DFT results

LaVO4 [P21/c] by HSE06 => theoretical smallest direct gap 5.25 eV
orthorhombic GeOF2 [Pnma, orthorhombic] by r2SCAN+rVV10 => theoretical smallest direct gap 3.97 eV
SrNb2O6 [P21/c] by HSE06 => theoretical smallest direct gap 4.53 eV, theoretical Eg (with SOC) 4.53 eV; vs experiment: band gap 4.18 eV (powder, UV-vis diffuse reflectance absorption edge)
rhombohedral CsK3MgBr6 [R-3c, rhombohedral] by HSE06 => theoretical smallest direct gap 5.24 eV
tetragonal La2Pd2O5 [P42/m, tetragonal] by HSE06 => theoretical smallest direct gap 2.96 eV
orthorhombic LaWSbO6 [Pca21, orthorhombic] by r2SCAN => theoretical smallest direct gap 3.34 eV
monoclinic SrCaMgGeSiO7 [P21, monoclinic] by HSE06 => theoretical smallest direct gap 6.08 eV
kesterite-type Ag2ZnGeS4 by HSE06 => theoretical smallest direct gap 2.16 eV, theoretical Eg (with SOC) 2.15 eV; vs experiment: Ag2ZnGeS4 (tetragonal, I-42m): band gap 2.5 eV
orthorhombic NaSiAsTe [Pca21, orthorhombic] by HSE06 => theoretical smallest direct gap 2.38 eV
tetragonal Cs3P7 [P41, tetragonal] by HSE06 => theoretical smallest direct gap 3.14 eV, theoretical Eg (with SOC) 3.10 eV
trigonal Mg2AuScO4 [P-3m1, trigonal] by HSEsol => theoretical smallest direct gap 3.11 eV, theoretical Eg (with SOC) 2.84 eV, density 5.89 g/cm^3, decomposition energy (negative if stable) 55 meV per atom
cubic TaIrSi [F-43m, cubic] by r2SCANh => theoretical smallest direct gap 2.27 eV, theoretical Eg (with SOC) 1.45 eV, density 12.95 g/cm^3, decomposition energy (negative if stable) 41 meV per atom
orthorhombic Rh2Ge3Te3 [Pca21, orthorhombic] by HSE06 => theoretical smallest direct gap 0.60 eV
rhombohedral indium(III) fluoride [R-3c, rhombohedral] by HSE06+D3 => theoretical smallest direct gap 6.51 eV, theoretical Eg (with SOC) 6.49 eV, density 4.81 g/cm^3, decomposition energy (negative if stable) -886 meV per atom; vs experiment: band gap 8.2 eV, density 4.39 g/cm³ (hexagonal, 298 K)
LiSrCaAlO4 [P21] by r2SCAN+rVV10 => theoretical smallest direct gap 4.79 eV
pyrochlore lutetium pyrogermanate by HSE06 => theoretical smallest direct gap 5.50 eV, density 8.53 g/cm^3, decomposition energy (negative if stable) 6 meV per atom